DFT results

## Cu3HfSe4 in P-43m, #215
r²SCAN results
ρ: 6.18 g/cm^3
energy relative to competing phases: 74 meV atom⁻¹
atomization energy per atom: 4.15 eV per atom
density of states at the Fermi energy: 0.96 per eV per atom

## IrV3O9 in P-6c2, #188
r²SCAN results
average volume per atom: 17.4 Å³/atom

## Pt in P63/mmc
LDA results
incompressibility: 307 GPa
experiment: Pt (phase not stated): bulk modulus 278 GPa (measurement temperature between 1 and 300 K)

## ThAgPO in R-3m, #166
r²SCAN results
ρ: 8.63 g/cm^3
energy relative to competing phases: 77 meV atom⁻¹
atomization energy per atom: 5.75 eV per atom

## Nb2Mo2O11 in P21212, #18, Cu at an interstitial site
r²SCAN results
Cu-induced change in net cell magnetic moment (one atom added): 0.00 Bohr magnetons

## GdMoN3 in C2/c, #15
r²SCAN results
incompressibility: 67 GPa

## GeO2 in Pnma
r²SCAN results
ρ: 5.72 g/cm^3
atomization energy per atom: 4.90 eV per atom
experiment: GeO2 (amorphous): density 3.64 g/cm³; GeO2 (phase not stated): cohesive energy 340.9 kcal/mol (atomization energy per formula unit)

## orthopyroxene manganese metagermanate(001) surface
r²SCAN results
remark: on (001), next to Mn and O
activation barrier E_a for H2(ads) dissociation calculated with the r2SCAN functional: 0.99 eV
r²SCAN barrier height E_b for dissociative chemisorption of gaseous H2: 0.9 eV
transition-state (TS) energy for H2 splitting at the r2SCAN level: 0.90 eV

## LiNbO3-type lead nickelate
r²SCAN+U, at 300 K with vibrations results
atomic volume at 300 K with phonon contributions (r2SCAN+U): 11.97 Å³/atom

## ordered Ba0.5Ca0.5Te in P-3m1, #164
r²SCAN+rVV10 results
ρ: 4.81 g/cm^3
energy relative to competing phases: 31 meV atom⁻¹
atomization energy per atom: 4.35 eV per atom

## Sc3InN2 in P63/mmc
r²SCAN results
average volume per atom: 15.1 Å³/atom

## Bi4W3O15 in Ima2, #46
r²SCAN results
enthalpy of formation: -1.93 eV per atom

## Zr3Au4Sn4 in Immm, #71
HSE results
calculated VBM–CBM gap: 0.00 eV

## K8Sr9Sn7HCl38F in P1
HSE results
calculated band gap in the presence of spin-orbit coupling: 3.85 eV

## TaRe2 in I4/mmm, (110) surface
r²SCAN results
surface energy σ: 3.00 J/m²

## HfGeTe4 in Cmc21, #36
r²SCAN+D4 results
average volume per atom: 30.1 Å³/atom
experiment: volume 29.03 Å³/atom (290 K, diffraction)

## LaThNiCuSi2 in P3m1
r²SCAN results
enthalpy of formation: -0.73 eV per atom

## Cu8HgCd15In7BS32 in P1, #1
r²SCAN results
calculated band gap volume deformation potential: -2.97 eV
pressure derivative of the band gap: 45.3 meV per GPa

## Ag4Au4In in C2/m
r²SCAN results
enthalpy of formation: -0.08 eV per atom

## Bi23CmSe30S6 in Cm, #8
r²SCAN+rVV10 results
average volume per atom: 29.8 Å³/atom

## Gd3HfO5N in Cmc21, #36
HSE results
calculated VBM–CBM gap: 3.13 eV

## Ni16Si7PoO32 in P-43m, #215
B3LYP results
maximum on-site magnetic moment: 1.70 Bohr magnetons
net magnetization: 0.00 T
E(lowest non-FM order) − E(FM): -2 meV per magnetic atom

## GeMoO4 in Cmmm
r²SCAN+U results
energy relative to competing phases: 30 meV atom⁻¹

## CaLu2HfSe6 in C2/m, #12
r²SCAN results
average volume per atom: 27.7 Å³/atom